Calculated properties

crystal; space group; system; functional; remark; result; observed
ZrPt2S6; C2/m; -1.5% uniaxial strain along [010]; DFT (LDA); -; computed direct band gap 0.952 eV; -
In2C3N6; C2/m, no. 12; -; DFT-PBEsol; doubtful; directionally averaged hole effective mass (harmonic mean) 2.596 m_0; -
indium gallium aluminum phosphide In2Ga2Al3P7; R3m, no. 160; -; DFT-r2SCAN; -; directionally averaged hole effective mass (harmonic mean) 0.335 m_0; -
C6H5FN2; P-1; at 3 GPa; r2SCAN+D4; -; volume 8.6 Å^3/atom; -
GaAl2As3; P3m1; -; DFT-PBEsol; -; directionally averaged hole effective mass (harmonic mean) 0.181 m_0; -
Au3SO4F; P-43m; -; LDA+U; -; computed energy gap 0.00 eV; -
ZnN; F-43m; -; DFT-HSE06; -; "density of electronic states g(E) within roughly 0.2 eV on either side of the Fermi level 0.604 states/eV per atom; Fermi-surface average of v_F 6.326 10⁵ m/s"; -
Fe3Co4Pt3; P3m1; -; vdW-DF2; -; ΔE_f 0.06 eV atom⁻¹; -
Mn-Ni compound Mn5Ni; P4/mmm, no. 123; -; DFT-PBEsol; doubtful; "density of electronic states g(E) within roughly 0.2 eV on either side of the Fermi level 1.377 states/eV per atom; spin polarisation near the Fermi level 14.50 %; max. atomic spin moment m_s 0.956 Bohr magnetons"; -
C18H8N4O2; C2/m, no. 12; at p = 1 GPa; DFT (LDA); -; volume 8.6 Å^3/atom; C18H8N4O2 (C2/m) at ambient pressure: volume = 10.04 Å³/atom (296 K, diffraction)
lithium silver bismuth chloride LiAg2BiCl6; R3, no. 146; -; r2SCAN-L; doubtful; directionally averaged hole effective mass (harmonic mean) 2.499 m_0; -
iron gallium nitride Fe6Ga2N; P4/mmm, no. 123; +1.6% (001) biaxial strain; DFT-r2SCAN; -; net magnetic moment μ 1.66 μB/atom; -
lanthanum copper nitride La3CuN3; P4/mmm, no. 123; -; DFT-r2SCAN; -; ΔE_f -1.29 eV atom⁻¹; -
Co-Ni compound CoNi5; P4/mmm, no. 123; +1.5% (001) biaxial strain, out-of-plane dimension fixed; HSE03; -; net magnetic moment μ 1.02 μB/atom; -
CrPd2O6; C2/m; spins alternating (110) planes; DFT-HSE06; -; net magnetic moment μ 0.00 μB/atom; -
ordered Sr0.5Ca0.5Pt3Ga2; P6/mmm, no. 191; -; WC; -; computed energy gap 0.00 eV; -